Calculated properties

LDA predicts that Br2 H1 Y1 (space group #194) has a volume of 20.7 Å³ per atom.
PET-OMat-S (machine-learned potential) gives ordered ZnSe0.25Te0.75 (space group #156) a volume of 28.1 Å³ per atom.
HISS predicts that C4 Mo1 Si2 W1 (space group #156) (uniaxial strain ε = +1% along [0001]) has a volume of 11.3 Å³ per atom.
HSE gives As1 La1 Ta1 (space group #129) a volume of 22.8 Å³ per atom.
GAM gives Ba4 Mg1 Te5 (space group #166) a volume of 42.5 Å³ per atom.
When Ta3AlC2 (P63/mmc) is measured, the volume is 13.32 Å³/atom (293 K, diffraction). HSE predicts that Ta3AlC2 MAX phase has a volume of 13.1 Å³ per atom.
LDA predicts that Pd1 S4 Sn1 (space group #12) has a volume of 19.3 Å³ per atom.
LDA gives KNaCa2Cl2Br4 (space group Amm2) a volume of 27.0 Å³ per atom.
PET-OMAD-S+D3(BJ) (machine-learned potential) predicts that Cd3 Hg3 S4 Se2 (space group #156) has a volume of 25.3 Å³ per atom.
PET-MAD-S 1.6 (machine-learned potential) predicts that ordered In0.8Ga0.2As (space group #82) has a volume of 27.2 Å³ per atom.
PET-MAD-S 1.6 (machine-learned potential) gives C1 Ge2 Si1 (space group #25) (+3% (001) biaxial strain) (remark: doubtful: it relaxed to a cell whose proportions differ from the given one's by over 8%) a volume of 16.5 Å³ per atom.
r²SCAN gives Bi2 Cu1 F8 (space group #12) a volume of 14.2 Å³ per atom.
r²SCAN gives Ca1 Se3 Sn2 (space group #71) a volume of 27.2 Å³ per atom.
GFN1-xTB (tight binding) gives ordered Sn0.125Si0.875 (space group #8) (+0.8% (001) biaxial strain) a volume of 23.2 Å³ per atom.
r²SCAN predicts that MgBi2O6 (space group P42/mnm) (+1% biaxial strain in the (001) plane) has a volume of 12.9 Å³ per atom.
GGA-PBEsol predicts that ordered GaAs0.25Sb0.75 (space group #156) has a volume of 27.0 Å³ per atom.
HSE predicts that Fe1 Mn5 (space group #189) has a volume of 10.0 Å³ per atom.
r²SCAN predicts that TiGe (space group Immm) has a volume of 17.7 Å³ per atom.
GGA-PBEsol predicts that Hg1 Mg2 Te4 Zn1 (space group #25) (-0.8% (100) biaxial strain) has a volume of 31.9 Å³ per atom.
When AgGaO2 (Pna21) is measured, the volume is 13.59 Å³/atom (293 K, diffraction). PET-OMat-S (machine-learned potential) predicts that α-AgGaO2 (space group R-3m) has a volume of 12.5 Å³ per atom.
AM05 gives C1 N2 Nb2 Ti1 (space group #38) a volume of 10.6 Å³ per atom.
Measurements on F6 Pd1 Rb2 (Fm-3m) at ambient pressure find a volume of 17.48 Å³/atom (diffraction). LDA gives F6 Pd1 Rb2 (space group #164) (at 5 GPa) a volume of 13.2 Å³ per atom.
CHGNet 0.3.0 (machine-learned potential) gives ordered SnSe0.75S0.25 (space group #8) a volume of 32.7 Å³ per atom.
r²SCAN gives As1 Ga2 O8 Ta1 (space group #65) (-2.4% (010) biaxial strain) a volume of 9.9 Å³ per atom.